DFT results

Crystal	Space group	System	Theory	Remark	Result	expt.
Rh-Pd-Zn compound Rh2PdZn3	P4/mmm	(100) plane strained biaxially by +1%	DFT (PBEsol)	-	minimum optical phonon frequency ω_min at the Γ point (imaginary modes negative) 105.0 1/cm	-
Ag-Cu compound Ag2Cu	I4/mmm	-	DFT (PBEsol)	without LO-TO splitting	highest optical phonon frequency at Γ 195 1/cm	-
Cs3Au3P2	R-3m	-	PBEsol+D3	-	atomic volume 29 Å³/atom	-
ZrGa2Ge	I4/mmm	-	DFT (r2SCAN)	-	atomic volume 17 Å³/atom	-
niobium oxide (Nb2O5)	C2/m	+1.6% [100] uniaxial strain, lateral dimensions fixed	DFT (r2SCAN)	-	static relative permittivity 54	unstrained Nb2O5 (amorphous): static permittivity = 40
silver zirconium fluoride (Ag2ZrF6)	P-31m	-	r²SCAN+D3(BJ)-ATM	-	atomic volume 16 Å³/atom	-
kotulskite (PdTe)	-	-	r²SCAN+SOC	-	atomic volume 22 Å³/atom	volume = 21.17 Å³/atom (diffraction)
Ru-In compound RuIn3	P4_2/mnm	+2.4% [110] uniaxial strain, lateral dimensions fixed	DFT (PBEsol)	-	minimum optical phonon frequency ω_min at the Γ point (imaginary modes negative) 47.87 1/cm	-
ordered CsNaSe0.5Te0.5	P4mm	-	DFT (PBEsol)	-	formation energy per atom -1.1 eV atom⁻¹	-
lanthanum chromium oxide (LaCrO4)	I4_1/a	-	vdW-DF2	-	magnetic moment per atom 0.2 Bohr magnetons per atom	-
MgCdAs4	F222	-	DFT (r2SCAN)	-	bulk elastic modulus 44 GPa	-
LiRbKAs	F-43m	-	HSE12s	-	theoretical VBM–CBM gap 0.3 eV	-